We ran PET-OMat-S (machine-learned potential) on Pd<sub>3</sub>ZnO<sub>6</sub> in Cmmm, No. 65 and found that its min. optical phonon freq. at Γ (imag. as negative) is 93.81 1/cm, its isotropic average of the lattice thermal conductivity tensor at room temperature is 15.07 W/m-K and its average lattice thermal conductivity of the isotopically pure crystal at room temperature is 15.55 W/m-K.

When SrCd<sub>2</sub>O<sub>3</sub> in Immm, No. 71 (with the lattice vectors of SrZn<sub>2</sub>O<sub>3</sub>) is calculated with HSE06 hybrid DFT, the calculated band gap is 1.44 eV.

We ran HSE06 hybrid DFT on HfTi2C2 in Immm and found that its calculated band gap is 0.00 eV.

When CsSbO<sub>2</sub> in C2/c, No. 15 is calculated with r2SCAN meta-GGA, the Θ<sub>D</sub> (elastic) is 185.1 K.

We ran GGA-PBEsol on hawleyite (cadmium sulfide) (uniaxial [111] strain of -1.5%) and found that its strain energy is 1.203 meV/atom and its longitudinal stress in uniaxial tension (+) or compression (−) is -1.005 GPa.

We ran r2SCAN meta-GGA on Mg<sub>5</sub>ZnSe<sub>6</sub> in Cm, No. 8 and found that its density ρ is 3.559 g/cm3, its mean NN distance is 2.532 angstrom, its unit-cell parameter a is 20.52 angstrom, its lattice constant b is 4.177 angstrom, its cell parameter along the c axis is 7.245 angstrom and its interaxial angle β in the conventional cell is 96.78 °.

When In<sub>4</sub>NP<sub>2</sub>As in R3m, No. 160 is calculated with PET-MAD-S 1.6 (machine-learned potential), the min. optical phonon freq. at Γ (imag. as negative) is 37.35 1/cm.

We ran HSE06+D3(BJ) on BiAsS in C2/m (at 1 GPa) and found that its min. optical phonon freq. at Γ (imag. as negative) is -87.75 1/cm.

When Cd<sub>2</sub>Al in P-62m, No. 189 is calculated with GGA-PBEsol, the E<sub>form</sub> is 0.14 eV per atom.

When scheelite SrWO4 in I41/a (+0.8% uniaxial strain along [110]) is calculated with r2SCAN meta-GGA, the cell parameter along the c axis is 11.90 angstrom, the density ρ is 6.309 g/cm3, the mean NN distance is 1.918 angstrom, the d<sub>min</sub>(Sr–first shell) is 2.575 angstrom, the longest Sr–X distance (X = first-shell neighbor) is 2.638 angstrom and the average lateral strain is -0.234 %. Experimentally, unstrained SrWO4 (I41/a) has a = 5.417, c = 11.951 Å (powder, diffraction). Experimentally, unstrained SrWO4 (scheelite, I41/a) has a density of 6.35 g/cm³ (calculated from X-ray cell).

When Co<sub>2</sub>Si<sub>2</sub>Ge in P-3m1, No. 164 is calculated with HSE12, the min. optical phonon freq. at Γ (imag. as negative) is 158.3 1/cm.

We ran r2SCAN+D3(BJ) on ScBi<sub>2</sub>SbSe<sub>2</sub>Te<sub>4</sub> in Pm, No. 6 and found that its harmonic average of the effective mass of holes over crystal directions is 1.234 m0, its ω<sub>max</sub>(Γ) of the simulation cell is 225.0 1/cm and its ScSb<sub>3</sub>Se<sub>2</sub>Te<sub>4</sub>–ScBi<sub>3</sub>Se<sub>2</sub>Te<sub>4</sub> mixing energy (Pm endmembers as reference) is 1.994 meV/atom.

When Y<sub>6</sub>Mg<sub>2</sub>AlIn<sub>3</sub> in I4mm, No. 107 is calculated with r2SCAN+SOC, the near-Fermi-level density of states (DOS, window half-width ≈ 0.4 eV) is 0.597 states/eV per atom.

We ran GGA-PBEsol on Ag<sub>2</sub>Al<sub>2</sub>Se<sub>3</sub>S in C2, No. 5 and found that its polycrystalline longitudinal sound velocity is 4.044 km s⁻¹, its S-wave velocity of the polycrystalline material is 1.923 km s⁻¹ and its Θ<sub>D</sub> (elastic) is 226.1 K.

When Mg<sub>7</sub>In in P-6m2, No. 187 is calculated with BEEF-vdW, the calculated band gap is 0.00 eV.

We ran GGA-PBEsol on SrAg<sub>6</sub>F<sub>8</sub> in R-3, No. 148 (remark: doubtful) and found that its static dielectric constant is 11.9.